Compound & Space group & System & Theory & Remark & Result \\
\hline
(010) monoclinic TaZr$_{2}$C$_{2}$ surface & C2/c, monoclinic & - & DFT-r2SCAN & - & electron work function 2.6 eV \\
orthorhombic FeBa$_{3}$SbO$_{7}$ & Cmcm, orthorhombic & - & r2SCAN+U & - & calculated density 6.55 g/cm3; decomposition energy ΔE$_{d}$ (compound minus competing phases) -32 meV per atom \\
ScInN2 & Pmc21 & - & DFT-HSE06 & - & E$_{form}$ -0.9 eV/atom \\
La4Co3FeO12 & P-1 & interstitial O & DFT-r2SCAN & - & O binding energy (one added atom) -1.47 eV; partial atomic volume of a single added O atom 11.8 Å3; Δμ$_{tot}$ of the cell upon incorporation of a single O atom 0.00 Bohr magnetons; abs(ΔV) for one added O atom 11.82 Å3 \\
AgMg2InS4 & Cm & - & the study of doping limits (r2SCAN, against HSE06's band edges) & - & n-type pinning energy below the CBM 0.243 eV; p-type Fermi-level pinning energy above the valence-band maximum 0.44 eV \\
Sn$_{2}$Pr$_{2}$O$_{7}$ pyrochlore & - & - & DFT-r2SCAN & 4f levels left out & computed bandgap energy 3.5 eV \\
Rh16W7SeO48 & Fmmm & - & DFT-HSE06 & - & computed bandgap energy 1.0 eV \\
ScMg3 & Pm-3m & - & DFT-r2SCAN & - & mean energy for a set of vacant lattice sites 1.47 eV \\
CaRu2B2 & I4/mmm & - & DFT-r2SCAN & - & E$_{form}$ -0.4 eV/atom \\
Ba3AlN3 & P63/m & - & DFT-r2SCAN & - & calculated density 4.92 g/cm3; decomposition energy ΔE$_{d}$ (compound minus competing phases) 80 meV per atom; cohesive energy 4.30 eV/atom \\
tetragonal HfY$_{4}$N$_{5}$ & I4/m, tetragonal & pH: 7 & a Pourbaix diagram (r2SCAN, with tabulated energies of ions and oxides) & - & Pourbaix decomposition energy at pH 7 and 1.23 V 3.70 eV/atom; proportion of atoms other than O and H forming aqueous or gaseous species at 1.23 V and pH 7 90 %; volume ratio of oxygen-containing solid products to the parent phase at pH 7 and 1.23 V 0.2 \\
SrTa2O6 & Pnma & - & G₀W₀@r2SCAN (with r2SCAN's spin-orbit coupling added) & - & computed lowest direct energy gap at the G0W0 level including spin–orbit interaction 5.32 eV; computed difference between the direct and fundamental band gaps (G0W0+SOC) 0.00 eV \\
tetragonal Pr$_{2}$O$_{2}$Te & I4/mmm, tetragonal & - & DD-r2SCANH & 4f levels left out & DD-r²SCANH direct–fundamental gap difference E$_{g}$,dir − E$_{g}$ 0.61 eV \\
monoclinic V$_{3}$ScO$_{9}$ & C2/c, monoclinic & - & a search for hops corrected in HSE06 (with a learned potential, which alone relaxed some or all structures) & - & HSE06 hydrogen interstitial migration energy for three-dimensional diffusion 0.625 eV \\
orthorhombic GaO & Imm2, orthorhombic & - & DFT-r2SCAN & - & shear elastic modulus 44 GPa; modulus of elasticity in tension 110 GPa \\
monoclinic Nb$_{2}$Cr$_{3}$Fe$_{3}$Li$_{4}$O$_{16}$ & Cm, monoclinic & neutral chromium-site vacancy (VCr), at the Cr-rich extreme & r2SCAN+U & - & formation energy E$_{f}$ 6.3 eV \\